## LiIrAs2O6 (R3, #146)
DFT (LDA) results
remark: doubtful: it relaxed to a cell whose proportions differ from the given one's by over 8%
formation energy: -1.5 eV/atom

## Al3AsSb2 (I-4m2, #119), +3% [001] uniaxial strain
PET-OMat-S+D3(BJ) (machine-learned potential) results
energy relative to the unstrained cell: 4.205 meV/atom
uniaxial stress, positive in tension: 1.732 GPa

## ZrGa2-type TiAl2, +4.5% shear deformation between [100] and [001]
DFT-r2SCAN results
density of states within about 0.2 eV of the Fermi level: 0.402 states/eV per atom
energy relative to the unstrained cell: 10.40 meV/atom
shear stress: 4.757 GPa

## HfSiO4 (P-421m, #113)
DFT-r2SCAN results
remark: without LO-TO splitting
highest zone-center phonon frequency: 888 cm-1
experimental value: HfSiO4 (I41/amd): highest zone-centre phonon = 1018 cm⁻¹ (Raman spectroscopy)